DFT results

When NiCoO4 (#166) (-4.5% uniaxial deformation along [11-20], cell otherwise fixed) is calculated with PBE+D3(BJ), the net magnetic moment μ is 0.17 Bohr magnetons per atom. When VHfN2 (#123) is calculated with DFT (r2SCAN) (remark: not the ground state), the net magnetic moment μ is 0.53 Bohr magnetons per atom. When a sheet of HfVTe4 is calculated with DFT-PBE, the net magnetic moment μ is 0.25 Bohr magnetons per atom. When CoNb (#187) is calculated with DFT-PBEsol, the net magnetic moment μ is 0.32 Bohr magnetons per atom. We ran DFT-PBE on Mn2CuAuSb2 (#8) and found that its net magnetic moment μ is 0.00 Bohr magnetons per atom. When Na2MnCoAs2 (P-4m2) (+1.6% biaxial strain in the (110) plane) is calculated with WC (remark: doubtful), the net magnetic moment μ is 0.28 Bohr magnetons per atom. We ran DFT-PBEsol on VBiPb2O6 (#123) (at p = 12 GPa) (remark: not the ground state) and found that its net magnetic moment μ is 0.12 Bohr magnetons per atom. We ran DFT-PBE on a freestanding sheet of CrAsS4 (in-plane strain: +1.5%, biaxial) (remark: not the ground state) and found that its net magnetic moment μ is 0.50 Bohr magnetons per atom. We ran DFT (LDA) on MnPS3 (C2/m) (+1.8% shear strain between [010] and [100]) and found that its net magnetic moment μ is 0.00 Bohr magnetons per atom. When TiAgCs2F6 (#225) (at p = 3 GPa) is calculated with hybrid DFT (HSE06), the net magnetic moment μ is 0.10 Bohr magnetons per atom. We ran DFT-PBE on a freestanding sheet of FeSr2O2I2 and found that its net magnetic moment μ is 0.52 Bohr magnetons per atom. When MgCu2TiO4 (P-6m2) is calculated with WC (remark: doubtful), the net magnetic moment μ is 0.00 Bohr magnetons per atom. When Fe2Ni (#164) (keeping the NiAl2 lattice) is calculated with RPBE, the net magnetic moment μ is 2.19 Bohr magnetons per atom. When FeNi (#12) is calculated with DFT-PBE, the net magnetic moment μ is 1.64 Bohr magnetons per atom. Experimentally, Fe0.5Ni0.5 (alloy, Fm-3m) has a saturation moment per atom of 1.56 μB (single crystal, 300 K, disordered, volume magnetization). When tetragonal MnCuAs (biaxially strained by -3% in the (001) plane) is calculated with DFT-PBE, the net magnetic moment μ is 0.00 Bohr magnetons per atom. When MnNaO2 (#2) (at p = 4.5 GPa) is calculated with AM05, the net magnetic moment μ is 0.00 Bohr magnetons per atom. We ran DFT-PBEsol on Ga2Co3Fe3C (#99) (at p = 1.5 GPa) and found that its net magnetic moment μ is 0.80 Bohr magnetons per atom. We ran DFT (LDA) on CoNbB (#189) (remark: doubtful) and found that its net magnetic moment μ is 0.00 Bohr magnetons per atom. We ran DFT (r2SCAN) on cohenite (Fe3C) (+2% strain applied along the [001] axis) and found that its net magnetic moment μ is 1.70 Bohr magnetons per atom. As measured, unstrained Fe3C (cementite, Pnma) has a saturation moment per atom of 1.2 μB (291 K, average per Fe atom at 18 C). When Mg2Cd3Co3O8 (Pm) is calculated with DFT-PBEsol (remark: not the ground state), the net magnetic moment μ is 0.57 Bohr magnetons per atom. We ran LDA+U on CuSe2O5 (#15) (biaxially strained by +0.75% in the (010) plane) (remark: not the ground state) and found that its net magnetic moment μ is 0.00 Bohr magnetons per atom. We ran TPSS on MnSe (#119) and found that its net magnetic moment μ is 0.00 Bohr magnetons per atom. We ran DFT (r2SCAN) on CdCl2-type NiCl2 (R-3m) (-4.5% biaxial strain in the (0001) plane) and found that its net magnetic moment μ is 0.67 Bohr magnetons per atom. When VCdO3 (#63) (relaxed from Cmc2_1) is calculated with DFT (LDA), the net magnetic moment μ is 0.18 Bohr magnetons per atom. Experiment gives VCdO3 (Pnma) a net moment of 0.2 μB/atom (roughly, at 2 K, by SQUID magnetometry, on a polycrystal).